Q: What does PBEsol give for monoclinic VZn (space group P2₁/m) (remark: without LO-TO splitting)?
A: The ω_max(Γ) is 288 cm-1.

Q: What does PET-MAD-S 1.6+D3(BJ) (machine-learned potential) give for tetragonal NaHgPS₄ (space group I-4) (remark: without LO-TO splitting)?
A: The ω_max(Γ) is 534 cm-1.

Experimentally, WSe2 (P63/mmc) has a highest zone-centre phonon of 310 cm⁻¹ (resonant Raman scattering).
Q: What does r2SCAN+rVV10 give for 3R-WSe2 (space group R3m) (remark: without LO-TO splitting)?
A: The ω_max(Γ) is 308 cm-1.

Q: What does PBEsol give for tetragonal strontium hafnate (under biaxial strain of +1.5% in the (110) plane, other dimensions fixed) (remark: without LO-TO splitting)?
A: The ω_max(Γ) is 786 cm-1.

Task: estimate the PBEsol result for Ti2PtAu (space group Cmmm) (remark: without LO-TO splitting).
Answer: ω_max(Γ) 282 cm-1

Q: What does BEEF-vdW give for ZnAl2SiN4 (space group I-42m) (on the lattice of ZnAl2GeN4) (remark: without LO-TO splitting)?
A: The ω_max(Γ) is 741 cm-1.

Q: What does r2SCAN give for RbSc2Cl7 (space group Cmmm) (+3% biaxial strain in the (001) plane) (remark: without LO-TO splitting)?
A: The ω_max(Γ) is 275 cm-1.

Task: estimate the rVV10 result for Sn3Ge3Se2Te4 (space group Cm) (remark: doubtful: the cell's symmetry or starting geometry may have kept it from a lower structure; without LO-TO splitting).
Answer: ω_max(Γ) 161 cm-1

Task: estimate the r2SCAN result for SrZrP2O8 (space group C2/m) (on the lattice of SrZrAs2O8) (remark: without LO-TO splitting).
Answer: ω_max(Γ) 1175 cm-1

Q: What does PBEsol give for tetragonal GaB₄P₄Sb (space group I-4) (remark: without LO-TO splitting)?
A: The ω_max(Γ) is 738 cm-1.

Task: estimate the r2SCAN result for orthorhombic Al₄N₃P (space group Pmm2) (remark: without LO-TO splitting).
Answer: ω_max(Γ) 697 cm-1

Q: What does r2SCAN give for monoclinic Zr₄V₃CrGe₄ (space group C2/m) (at 10 GPa) (remark: without LO-TO splitting)?
A: The ω_max(Γ) is 337 cm-1.

Task: estimate the PBEsol result for orthorhombic HfMoTi₂N₄ (space group Pmmm) (remark: without LO-TO splitting).
Answer: ω_max(Γ) 638 cm-1

As measured, BaF2 (Fm-3m) has a highest zone-centre phonon of 240.9 cm⁻¹ (fluorite, single crystal, 300 K, Raman spectroscopy).
Q: What does r2SCAN give for cubic barium fluoride (space group Fm-3m) (input structure in space group C2/m) (remark: without LO-TO splitting)?
A: The ω_max(Γ) is 243 cm-1.

Q: What does r2SCAN give for trigonal SnSi₃Ge₄ (space group P3m1) (remark: without LO-TO splitting)?
A: The ω_max(Γ) is 455 cm-1.

Q: What does PET-OMAD-S (machine-learned potential) give for orthorhombic CdZnSeTe (space group I2₁2₁2₁) (at 8 GPa) (remark: without LO-TO splitting)?
A: The ω_max(Γ) is 260 cm-1.